Simulation summary

crystal	symmetry	case	experiment	method	average volume per atom [A^3/atom]
NiPd	P-3m1	-	-	GGA-PBEsol	12.7
Cu₃Sn	P6₃/mmc, no. 194	under biaxial strain of -2% in the (0001) plane	unstrained Cu3Sn (Cmcm): volume 14.28 Å³/atom (293 K, diffraction)	PET-OMat-S (machine-learned potential)	14.2
MgSnO₂	P4mm, no. 99	-	-	DFT-LDA	16.9
Cs₂YAsSe	P-6m2, no. 187	under uniaxial strain of +1.6% in the [11-20] direction	-	GGA-PBE	48.1